Q: What does HSE06@PBE give for BaHgO2 [R-3m, #166] (uniaxial strain ∥ [1-100]: +2.4%)?
A: The calculated E_g^dir is 4.155 eV.

Task: estimate the GW (G₀W₀@PBE) result for HgBr2 [P42/nmc].
Answer: calculated E_g^dir 2.381 eV
In the lab, HgBr2 (Cmc21) shows a band gap of 3.3 eV.

Task: estimate the DFT-PBE result for Heusler FeNi2Si (remark: without LO-TO splitting).
Answer: ω_max(Γ) 278 1/cm

Q: What does DFT (LDA) give for Ca2CuO4Sb [P4/mmm, #123] (P = 15 GPa)?
A: The mean density of states in a window of roughly ±0.2 eV centred on E_F is 0.172 states/eV per atom.